Compound & Symmetry & System & expt. & Method & Remark & Result \\
\hline
Co8Si3Ge & Pm & spins ferromagnetic & - & PBEsol & doubtful & E$_{form}$ -0.46 eV atom⁻¹ \\
ZrTiSe4 & - & sheet, -0.5% biaxial strain in its plane & - & PBEsol & - & mean NN distance 2.572 Å; thickness between the outermost atoms 3.198 Å; d$_{min}$(Ti–first shell) 2.556 Å; longest center-to-vertex distance in the Ti coordination polyhedron 2.557 Å \\
ZrTi$_{3}$Si$_{4}$ & Pmmm, #47 & - & - & PBEsol & - & E$_{form}$ -0.60 eV atom⁻¹ \\
Ag$_{6}$InSi & P4/mmm, #123 & - & - & r²SCAN & - & unit-cell edge length a 4.130 Å; lattice parameter c 8.218 Å; crystallographic density D$_{x}$ 9.361 g/cm^3; mean NN distance 2.868 Å; d$_{min}$(In–first shell) 2.920 Å; longest center-to-vertex distance in the In coordination polyhedron 2.976 Å \\
Ba$_{2}$ZrPbO$_{6}$ & Fm$\bar{3}$m, #225 & -3% biaxial strain in the (001) plane & - & PBE & - & strain energy per atom 25.82 meV atom⁻¹; mean biaxial stress (tension positive) -9.232 GPa \\
Pb$_{4}$C$_{3}$Ge & P3m1, #156 & - & - & LDA & - & density of states within about 0.2 eV of the Fermi energy 0.300 states/eV per atom \\
BAlSb$_{2}$ & P$\bar{4}$m2, #115 & -1.2% uniaxial strain along [110] & - & MACE-MPA-0 (machine-learned potential) & without LO-TO splitting & highest phonon wavenumber at q = 0 (without LO–TO splitting) 411 cm⁻¹ \\
AlN & Fm$\bar{3}$m, #225 & +2% uniaxial strain along [111] & AlN (F-43m): highest zone-centre phonon = 646 cm⁻¹ (film, infrared spectroscopic ellipsometry) & PBE+D3 & without LO-TO splitting & highest phonon wavenumber at q = 0 (without LO–TO splitting) 443 cm⁻¹ \\
SnGeSi & P3m1 & - & - & PBEsol & - & unit-cell edge length a 4.152 Å; lattice parameter c 10.23 Å; crystallographic density D$_{x}$ 4.769 g/cm^3; mean NN distance 2.507 Å \\
hexagonal ZnSe & - & - & band gap = 2.83 eV (wurtzite, 300 K, direct) & PBE0@PBE & - & calculated VBM–CBM gap 2.93 eV \\
GaAlN2 & P4/mmm & +1.6% biaxial strain in the (001) plane, other dimensions held & - & SevenNet-0 (machine-learned potential) & - & strain energy per atom 8.490 meV atom⁻¹; mean biaxial stress (tension positive) 9.044 GPa \\
InGa$_{3}$TeSe$_{3}$ & P3m1, #156 & -1.6% biaxial strain in the (0001) plane & - & PBE+D3(BJ) & - & unit-cell edge length a 3.855 Å; lattice parameter c 16.46 Å; crystallographic density D$_{x}$ 5.397 g/cm^3; mean NN distance 2.545 Å; d$_{min}$(Se–first shell) 2.499 Å; longest center-to-vertex distance in the Se coordination polyhedron 2.624 Å \\
δ-HAlO$_{2}$ & Pnnm, #58 & - & - & PBEsol & - & energy per atom referenced to the Pa$\bar{3}$ structure -134.6 meV atom⁻¹ \\
Sr2HfTiO6 & Pmm2 & +2% uniaxial strain along [010] & - & PBE & - & m$_{e}$* 1.54 m0 \\
Y$_{6}$ScGaN$_{8}$ & C2/m, #12 & +1% uniaxial strain along [001], other dimensions held & - & PBE & - & mean NN distance 2.362 Å; d$_{min}$(Y–first shell) 2.374 Å; longest center-to-vertex distance in the Y coordination polyhedron 2.485 Å \\
LiPdAl$_{2}$ & Fm$\bar{3}$m, #225 & - & - & revPBE & - & density of states within about 0.2 eV of the Fermi energy 0.226 states/eV per atom; mean Fermi velocity ⟨v$_{F}$⟩ 10.83 10⁵ m/s \\